Ba3V2O7 (No. 139) by PBE+U -> length of lattice vector a 4.072 Å, unit-cell edge length c 20.93 Å
SnGe3SeSTe2 (No. 6) by DFT (PBE) -> length of lattice vector a 6.102 Å, cell parameter along the b axis 4.117 Å, unit-cell edge length c 8.642 Å, ρ_calc 5.413 g/cm³, mean NN distance 2.690 Å, lattice parameter β (conventional cell) 96.77 degrees
WVO4 (Cmmm) by DFT (PBE) -> length of lattice vector a 6.644 Å, cell parameter along the b axis 6.854 Å, unit-cell edge length c 2.862 Å, ρ_calc 7.613 g/cm³, mean NN distance 1.967 Å, shortest O–neighbor distance in the first coordination shell 1.942 Å
HfZr2SnO8 (No. 38) by DFT (PBEsol) -> length of lattice vector a 3.557 Å, cell parameter along the b axis 7.193 Å, unit-cell edge length c 10.47 Å, ρ_calc 7.533 g/cm³, mean NN distance 2.049 Å
SnGe4Si (No. 156), biaxially strained by -2.25% in the (11-20) plane by DFT (PBE) -> length of lattice vector a 4.090 Å, unit-cell edge length c 9.936 Å, ρ_calc 4.956 g/cm³, mean NN distance 2.459 Å, shortest Ge–neighbor distance in the first coordination shell 2.384 Å, maximum first-shell Ge–neighbour separation r_max 2.636 Å
L12 ScGa3 by DFT (PBE) -> length of lattice vector a 4.126 Å, ρ_calc 6.006 g/cm³, mean NN distance 2.918 Å [experimental value: a = 4.092 Å (cubic AuCu3-type, powder X-ray diffraction)]
V4GaS8 (No. 216) by DFT (PBE) -> length of lattice vector a 9.728 Å, ρ_calc 3.824 g/cm³, mean NN distance 2.304 Å [experimental value: a = 9.661 Å (300 K, X-ray powder diffraction)]
ErFeAu4 (No. 51) by DFT (PBE) -> length of lattice vector a 8.116 Å, cell parameter along the b axis 3.914 Å, unit-cell edge length c 7.190 Å
Sr3LaTa3O12 (R3m) by DFT (PBEsol) -> length of lattice vector a 5.620 Å, unit-cell edge length c 27.06 Å, ρ_calc 7.649 g/cm³, mean NN distance 2.058 Å
NiCu2Zn (No. 123) by DFT (PBE) -> length of lattice vector a 3.601 Å, unit-cell edge length c 3.706 Å, ρ_calc 8.676 g/cm³, mean NN distance 2.547 Å, shortest Ni–neighbor distance in the first coordination shell 2.547 Å, maximum first-shell Ni–neighbour separation r_max 2.584 Å [experimental value: a = 3.635, c = 3.635 Å (diffraction)]
Ta4WVC6 (No. 156), biaxially strained by -1.2% in the (0001) plane by DFT (PBE) -> length of lattice vector a 3.091 Å, unit-cell edge length c 15.34 Å, ρ_calc 13.48 g/cm³, mean NN distance 2.184 Å, shortest V–neighbor distance in the first coordination shell 2.130 Å, maximum first-shell V–neighbour separation r_max 2.142 Å
YGa2AlN4 (No. 6), +0.8% [100] uniaxial strain by DFT (PBEsol) -> length of lattice vector a 5.240 Å, cell parameter along the b axis 3.299 Å, unit-cell edge length c 5.835 Å, ρ_calc 5.127 g/cm³, mean NN distance 1.944 Å, shortest N–neighbor distance in the first coordination shell 1.840 Å
NiSi (No. 59) by DFT (PBE) -> length of lattice vector a 3.032 Å, cell parameter along the b axis 3.271 Å, unit-cell edge length c 4.720 Å, ρ_calc 6.157 g/cm³, mean NN distance 2.356 Å, shortest Ni–neighbor distance in the first coordination shell 2.356 Å [experimental value: a = 3.021 Å (synchrotron powder XRD, on the paper's own axes); NiSi (Pnma): density 5.93 g/cm³]
o-HfO2 (No. 29), biaxially strained by +3% in the (001) plane by DFT (PBEsol) -> length of lattice vector a 5.361 Å, cell parameter along the b axis 5.148 Å, unit-cell edge length c 4.938 Å, ρ_calc 10.26 g/cm³, mean NN distance 2.070 Å, shortest Hf–neighbor distance in the first coordination shell 2.050 Å [experimental value: unstrained HfO2 (tetragonal, P42/nmc): density 10.01 g/cm³ (theoretical density)]
L12 Ni3Fe (Pm-3m), at 2.5 GPa by DFT (PBEsol) -> length of lattice vector a 3.474 Å, ρ_calc 9.185 g/cm³, mean NN distance 2.457 Å, shortest Ni–neighbor distance in the first coordination shell 2.457 Å, maximum first-shell Ni–neighbour separation r_max 2.457 Å, relative volume change -1.082 % [experimental value: Ni3Fe (cP4, Pm-3m) at ambient pressure: a = 3.55 Å]
Ta2CN (No. 187), -1.2% [0001] uniaxial strain by DFT (PBE) -> length of lattice vector a 3.010 Å, unit-cell edge length c 5.693 Å, ρ_calc 14.42 g/cm³, mean NN distance 2.241 Å, shortest C–neighbor distance in the first coordination shell 2.235 Å, maximum first-shell C–neighbour separation r_max 2.235 Å
BeTaMoNi3 (P-3m1) by DFT (PBE) -> length of lattice vector a 4.743 Å, unit-cell edge length c 7.465 Å
CSi2N4 (No. 11) by DFT (PBEsol) -> length of lattice vector a 7.194 Å, cell parameter along the b axis 2.757 Å, unit-cell edge length c 7.288 Å, ρ_calc 3.273 g/cm³, mean NN distance 1.576 Å, lattice parameter β (conventional cell) 119.3 degrees
Ti2NBr (No. 25) by DFT (PBE) -> length of lattice vector a 3.034 Å, cell parameter along the b axis 3.142 Å, unit-cell edge length c 5.997 Å, ρ_calc 5.507 g/cm³, mean NN distance 2.297 Å, shortest Br–neighbor distance in the first coordination shell 2.680 Å
TiTa2Si6 (No. 21) by DFT (PBE) -> length of lattice vector a 4.770 Å, cell parameter along the b axis 8.292 Å, unit-cell edge length c 6.597 Å, ρ_calc 7.360 g/cm³, mean NN distance 2.572 Å
La3Re2O10 (C2/m) by DFT (PBE) -> length of lattice vector a 7.943 Å, cell parameter along the b axis 7.869 Å, unit-cell edge length c 7.224 Å, ρ_calc 7.692 g/cm³, mean NN distance 2.037 Å, lattice parameter β (conventional cell) 114.8 degrees [experimental value: a = 7.901, b = 7.866, c = 7.115 Å (structure determination, on the paper's own axes)]
FeSi-type RuSi by DFT (PBEsol) -> length of lattice vector a 4.690 Å, ρ_calc 8.316 g/cm³, mean NN distance 2.380 Å, shortest Si–neighbor distance in the first coordination shell 2.380 Å, maximum first-shell Si–neighbour separation r_max 2.913 Å [experimental value: a = 4.703 Å (FeSi type), density 8.3 g/cm³ (cubic, T^4)]
RuCoCu4Al6 (No. 10), at p = 6 GPa by DFT (PBEsol) -> length of lattice vector a 4.824 Å, cell parameter along the b axis 4.649 Å, unit-cell edge length c 6.953 Å, ρ_calc 6.137 g/cm³, mean NN distance 2.451 Å, shortest Al–neighbor distance in the first coordination shell 2.337 Å
SnMoS4 (No. 11) by PBE+D3(BJ) -> length of lattice vector a 6.022 Å, cell parameter along the b axis 3.436 Å, unit-cell edge length c 11.66 Å, ρ_calc 4.780 g/cm³, mean NN distance 2.478 Å, lattice parameter β (conventional cell) 99.14 degrees